DFT-PBEsol run on Ag7Bi3 (C2/m), on the lattice of Ag7In3 finished: calculated electronic band gap = 0.0 eV
DFT-PBEsol run on Cl2 H1 Na1 (Pnnm) finished: calculated electronic band gap = 5.5 eV
MS-B86bl run on B4 Ru1 U1 (Cmmm), +1% uniaxial strain along [001] finished: density of states within about 0.4 eV of the Fermi energy = 0.913 states/eV per atom, total energy per atom referenced to zero strain = 1.158 meV per atom, σ (uniaxial, tension positive) = 3.615 GPa
DFT (LDA) run on lead tetroxide (P2₁/c) finished: mean atomic volume = 17 Å³ per atom; vs experiment: Pb3O4 (Pbam): volume 18.19 Å³/atom (180 K, diffraction)
OFR2 run on Cd3SnO (Pm-3m) finished: mean atomic volume = 20 Å³ per atom
PET-OMat-S (machine-learned potential) run on Mo1 Se6 Zr3 (R-3) finished: G_Hill = 42.45 GPa, Young's modulus (Voigt–Reuss–Hill average) = 106.3 GPa, elastic stiffness c11 = 115.8 GPa, elastic stiffness c12 = 36.72 GPa, elastic stiffness c13 = 58.29 GPa, elastic stiffness c33 = 108.5 GPa
DFT-r2SCAN run on Ca1 Cl6 Sn1 (R-3), on the lattice of CaTiCl6 finished: elastic stiffness c33 = 55.43 GPa, elastic stiffness c44 = 22.68 GPa, Poisson's ratio (Voigt–Reuss–Hill average) = 0.286, v_L (polycrystal) = 4.157 km/s, polycrystalline transverse sound velocity = 2.275 km/s, Debye characteristic temperature from elastic data = 257.4 K
HSEsol run on Cu1 Ni5 Zn2 (I4/mmm) finished: density of states within about 0.2 eV of the Fermi energy = 0.381 states/eV per atom, spin polarization near the Fermi level = -52.34 %, max. atomic spin moment m_s = 0.828 μB
DFT-PBEsol run on Mg6 O2 Ru1 S6 (I4/mmm) finished: mean atomic volume = 17 Å³ per atom
DFT-r2SCAN run on corundum-type V2O3 (R-3c) finished: density of states within about 0.2 eV of the Fermi energy = 0.512 states/eV per atom, spin polarization near the Fermi level = 100 %, max. atomic spin moment m_s = 1.903 μB; vs experiment: ordered moment 1.2 μB (for V)
MACE-MPA-0 (machine-learned potential) run on RbTe (Pbam), +2.4% uniaxial strain along [100] finished: total energy per atom referenced to zero strain = 0.850 meV per atom, σ (uniaxial, tension positive) = 0.262 GPa
AM05+SOC run on B4 U1 W1 (Cmmm), +3% biaxial strain in the (001) plane (remark: doubtful) finished: max. atomic spin moment m_s = 0.023 μB
DFT-r2SCAN run on tetragonal rutile vanadium(IV) oxide, -2.25% uniaxial strain along [110], other dimensions held finished: net magnetization = 0.3 Bohr magnetons per atom
DFT-HSE06 run on SrMgAg2In2 (P-3m1), +1% biaxial strain in the (0001) plane finished: mean atomic volume = 26 Å³ per atom
DFT-PBEsol run on MoRu (R-3m) finished: density of states within about 0.2 eV of the Fermi energy = 1.015 states/eV per atom, mean Fermi velocity ⟨v_F⟩ = 5.563 10⁵ m/s
GFN1-xTB (tight binding) run on Al1 Pt8 (I4/mmm) finished: B_0 = 181 GPa